First-principles data

crystal & space group & case & expt. & theory & remark & result \\
\hline
Cd2HgZn3Te6 & P3m1 & P3m1 order with 40% unlike pairs & - & HSE06@PBE & - & calculated energy band gap 1.14 eV \\
Zn2Ge3Sn3O8 & P4mm & - & - & r2SCAN+rVV10 & doubtful: it includes the strain energy of another functional's geometry & formation energy from the elements -1.24 eV per atom \\
WMoSe4 & P-6m2 & - & WMoSe4 (alloy, P63/mmc): smallest direct gap 1.6 eV (80 K, reflectance) & PBEsol0 & - & calculated direct band gap 2.358 eV \\
rock-salt zinc oxide & - & ε$_{biax}$ = -0.8% in the (001) plane & unstrained ZnO (wurtzite, P63mc): hole mass 0.59 m_e (single value) & DFT (PBEsol) & doubtful & harmonic average of the effective mass of holes over crystal directions 0.747 m0 \\
MgHgSeTe & R3m & - & - & DFT (PBEsol) & - & calculated energy band gap 0.23 eV \\
ZrCr4N5 & R-3m & - & - & r2SCAN meta-GGA & - & near-Fermi-level density of states (DOS, window half-width ≈ 0.2 eV) 0.110 states/eV per atom; near-E$_{F}$ spin polarization -39.33 %; maximum site-projected spin moment 2.889 Bohr magnetons \\
TiSiC$_{2}$ & P3m1 & - & - & RPBE & - & calculated direct band gap 0.915 eV \\
bismuth antimonide & F$\bar{4}$3m & - & - & PET-MAD-S 1.6 (machine-learned potential) & - & relative energy E$_{rel}$ (reference: R3m structure) 370.4 meV per atom \\